First-principles data

When C18H10Cl2N2O4 (P21/c) at ambient pressure is measured, the volume is 10.73 Å³/atom (305 K, diffraction). According to rVV10, C18H10Cl2N2O4 (P21/c, #14) (at a pressure of 6 GPa) has a volume of 8.5 Å³/atom.
According to PBEsol, CdHg3BeTe5 (R3m) has a volume of 32.0 Å³/atom.
At the r2SCAN level, AlTaK2O6 (Fm-3m, #225) shows a volume of 11.9 Å³/atom.
According to PBEsol, ZrHf2N2 (R3m, #160) has a volume of 13.8 Å³/atom.
At the SCAN+rVV10 level, face-centered cubic Ar shows a volume of 32.9 Å³/atom.
According to r2SCAN+rVV10, MoCo4Ta5 (P4/mmm, #123) has a volume of 14.4 Å³/atom.
At the PBEsol level, Tl4Hg2SeS (P2/m, #10) shows a volume of 28.5 Å³/atom.
At the OFR2 level, W2TaHfC4 (C2/m, #12) (+0.8% (001) biaxial strain) shows a volume of 11.1 Å³/atom.
At the GFN1-xTB (tight binding) level, NbW3S7Se (P3m1) (at 2 GPa) shows a volume of 16.5 Å³/atom.
According to HSE06, AlIn4P3Sb2 (Imm2, #44) (at a pressure of 2 GPa) has a volume of 27.1 Å³/atom.
At the PBEsol level, Nb3BC3 (Imm2, #44) shows a volume of 10.4 Å³/atom.
According to PBEsol+D3, Al2In2P3Sb (Cm, #8) has a volume of 24.2 Å³/atom.